First-principles data

Na3TlI4 [Cmmm, No. 65] was studied in HSE06, where its calculated direct band gap equals 4.04 eV.
Within HSE06, RbPbBr3 [Cmcm, No. 63] is found to have a calculated direct band gap of 3.65 eV.
Within HSE06, CaMgBe4As4 [P-3m1, No. 164] is found to have a calculated direct band gap of 2.21 eV.
Within HSE06, Ca3AlP3 [Pnma, No. 62] is found to have a calculated direct band gap of 1.56 eV.
AlGeS [R-3m, No. 166] was studied in r²SCAN+D4, where its calculated direct band gap equals 0.81 eV.
LiCo2O4 [P2/m, No. 10] was studied in r²SCAN+U, where its calculated direct band gap equals 1.43 eV.
Within HSE06, NaCaP [F-43m, No. 216] is found to have a calculated direct band gap of 2.76 eV.
Cs2HfI6 [Fm-3m] was studied in HSE06, where its calculated direct band gap equals 3.05 eV.
Within HSE06, PtInCl7 [C222, No. 21] is found to have a calculated direct band gap of 3.12 eV.
Sr2YTaO6 [P21/c] was studied in r2SCAN, where its calculated direct band gap equals 4.46 eV. Measurements on it find a band gap of 4.7 eV (powder, diffuse reflectance).
Within HSE06, CsZnSb [P63/mmc, No. 194] is found to have a calculated direct band gap of 1.23 eV.
K2Sn2S5 [C2/c] was studied in HSE06, where its calculated direct band gap equals 2.62 eV.
NaAlSi [P63/mmc, No. 194] was studied in PBE, where its calculated direct band gap equals 0.79 eV.
Bi2ZnTiO6 [I4mm, No. 107] was studied in HSE06, where its calculated direct band gap equals 3.82 eV.
monoclinic AlNbO4 [C2/m, No. 12] was studied in r²SCAN+rVV10, where its calculated direct band gap equals 4.27 eV.
Within HSE06, NaBaLaCl6 [P3] is found to have a calculated direct band gap of 6.12 eV.
K3Cu3Se2S [Cmcm, No. 63] was studied in HSE06, where its calculated direct band gap equals 1.53 eV.
Tl2BeSiO4 [R3, No. 146] was studied in HSE06, where its calculated direct band gap equals 4.13 eV.
Within HSE06, tetragonal BiOCl [P4/nmm] is found to have a calculated direct band gap of 4.08 eV. As measured, it has a smallest direct gap of 3.5 eV (298 K, optical absorption).
Within HSE06, defect chalcopyrite CdGa2S4 [I-4, No. 82] is found to have a calculated direct band gap of 3.37 eV. In experiments on it, the smallest direct gap is 3.44 eV (optical absorption).
Within HSE06, ordered GaSb0.25As0.75 [P2221, No. 17] is found to have a calculated direct band gap of 1.02 eV. Measurements on GaSb0.25As0.75 (alloy, F-43m) find a band gap of 1.08 eV (film, 300 K, photoemission).
Within r2SCAN, Li2MgSi [F-43m, No. 216] (NM calculation) is found to have a calculated direct band gap of 2.39 eV.
Within HSE06, Tl3PO4 [P63, No. 173] is found to have a calculated direct band gap of 3.64 eV.
SrAl2S4 [I-4, No. 82] was studied in HSE06, where its calculated direct band gap equals 5.02 eV.
KSbF6 [P42/mcm] was studied in HSE06, where its calculated direct band gap equals 7.72 eV and its calculated E_gap with SO coupling equals 7.72 eV.
ThZnAsN [R-3m, No. 166] was studied in HSE06+D3, where its calculated direct band gap equals 1.04 eV and its ρ equals 8.59 g/cc.
La2ZrSe5 [Pnma, No. 62] was studied in HSE06, where its calculated direct band gap equals 1.42 eV.
NaHgCl3 [Pnma, No. 62] was studied in HSE06+D3, where its calculated direct band gap equals 4.08 eV, its ρ equals 4.39 g/cc and its decomposition energy ΔE_d (compound minus competing phases) equals 33 meV/atom.
Within HSE06, SrBiS2F [P4/nmm, No. 129] is found to have a calculated direct band gap of 1.22 eV. In experiments on SrBiS2F (P4/nmm), the optical gap is 1.07 eV (at an unstated temperature, by optical absorption, on a powder).
Within HSE06, CsRb2BN2 [I4/mmm, No. 139] is found to have a calculated direct band gap of 2.68 eV.
ThBrF3 [Pnma, No. 62] was studied in HSE06, where its calculated direct band gap equals 5.13 eV.
Ba3AlP3 [Cmce, No. 64] was studied in HSE06, where its calculated direct band gap equals 1.38 eV.